Calculated properties

Within PET-OMAD-S (machine-learned potential), orthorhombic ScBa₂TaO₆ in Amm2, #38 (remark: doubtful) is found to have a volume of 14 Å³/atom.

Within PBEsol, rhombohedral Zr₃TiS₈ in R-3m, #166 is found to have a volume of 22 Å³/atom.

orthorhombic BeCd₄SSe₄ in Imm2, #44 was studied in r2SCAN, where its volume equals 25 Å³/atom.

Within r2SCAN, rhombohedral Ag₃AuSe₂ in R-3m, #166 is found to have a volume of 29 Å³/atom. When Ag3AuSe2 (I4132) is measured, the volume is 20.62 Å³/atom (diffraction).

Within LDA, SnPbSi in P-3m1 is found to have a volume of 31 Å³/atom.

Within PBEsol, orthorhombic Sc₂Pt₄ZnCd in Cmmm, #65 (remark: doubtful: it relaxed to a cell whose proportions differ from the given one's by over 8%) is found to have a volume of 16 Å³/atom.

Within r2SCAN+SOC, ZrAlZn in I4mm is found to have a volume of 17 Å³/atom.

NaCu2PSe4 in I-42m was studied in r2SCAN+D3(BJ), where its volume equals 22 Å³/atom.

β-diniobium nitride was studied in r2SCAN, where its volume equals 13 Å³/atom.

monoclinic Ca₂HfVN₄ in P2/m, #10 was studied in PBEsol, where its volume equals 12 Å³/atom.

Within optB88-vdW, monoclinic TeBr₃ in Cm, #8 is found to have a volume of 35 Å³/atom.

Within BLYP, K2YO6Br in Fm-3m is found to have a volume of 14 Å³/atom.